formula  symmetry  system  method  remark  result  measured
KBBF (KBe2BO3F2)  R32  -2.25% biaxial strain in the (0001) plane  PET-MAD-S 1.6 (machine-learned potential)  -  mean atomic volume 11.6 A^3/atom  unstrained KBe2BO3F2 (R32): volume = 11.78 Å³/atom (diffraction)
Nb4AsP3  C2  +0.8% biaxial strain in the (001) plane  BLYP  -  mean atomic volume 17.6 A^3/atom  -
MgGeO2  No. 36  -  LDA  doubtful: it includes the strain energy of another functional's geometry  E_f -2.04 eV/atom  -
TiP  P63/mmc  -  PET-OMat-S (machine-learned potential)  -  mean atomic volume 15.5 A^3/atom  -
bulk Janus 3R-MoSSe  -  -  rev-vdW-DF2  -  E_f -0.84 eV/atom  -
ordered SrHf0.5Zr0.5O3  No. 87  -2% biaxial strain in the (110) plane  PBE  -  mean atomic volume 13.7 A^3/atom  -
NbSiC2  No. 156  -  PET-OMAD-S (machine-learned potential)  -  mean atomic volume 12.2 A^3/atom  -
rutile (TiO2)  -  +3% uniaxial strain along [001]  PBEsol  without LO-TO splitting  maximum zone-center phonon frequency (no LO-TO splitting) 790 cm-1  unstrained TiO2 (rutile, P42/mnm): highest zone-centre phonon = 826 cm⁻¹ (Raman)